DFT results

We ran the Hubbard-I limit (on PBEsol, with multiplets scaled to measurement) on Sm4AsS3 (C2/m) and found that its height of the empty 4f level above the Fermi level is 0.64 eV and its valence of the lanthanide in the Hubbard-I limit is 3.
We ran the Hubbard-I limit (on PBEsol, with multiplets scaled to measurement) on Sm16AsS15 (P4/mmm) and found that its height of the empty 4f level above the Fermi level is 0.39 eV and its valence of the lanthanide in the Hubbard-I limit is 3.